First-principles data

According to DFT (PBEsol), B19 TiAu (-2% biaxial strain in the (100) plane) (remark: without LO-TO splitting) has a top zone-centre optical mode of 252 1/cm.
In experiments on CsF (Fm-3m), the highest zone-centre phonon is 127 cm⁻¹ (film, far-infrared transmission). According to DFT (PBEsol), rock-salt CsF in Fm-3m (-0.8% uniaxial strain along [001]) (remark: without LO-TO splitting) has a top zone-centre optical mode of 128 1/cm.
According to DFT (PBEsol), ZnLa2 in Cmcm (remark: without LO-TO splitting) has a top zone-centre optical mode of 132 1/cm.
At the GFN1-xTB (tight binding) level, Ga6PAs4Sb in Pmm2 (remark: without LO-TO splitting) shows a top zone-centre optical mode of 307 1/cm.
At the hybrid DFT (HSE06) level, Mg5ZnTe6 in P-31m (-2% uniaxial strain along [0001]) (remark: without LO-TO splitting) shows a top zone-centre optical mode of 303 1/cm.
At the MACE-MPA-0 (machine-learned potential) level, Be2CdZn2S5 in R3m (remark: without LO-TO splitting) shows a top zone-centre optical mode of 578 1/cm.
According to DFT (PBEsol), MgZn3S2Se2 in R3m (remark: without LO-TO splitting) has a top zone-centre optical mode of 313 1/cm.
According to DFT (r2SCAN), Na3Ag3Sb2 in R-3m (remark: without LO-TO splitting) has a top zone-centre optical mode of 219 1/cm.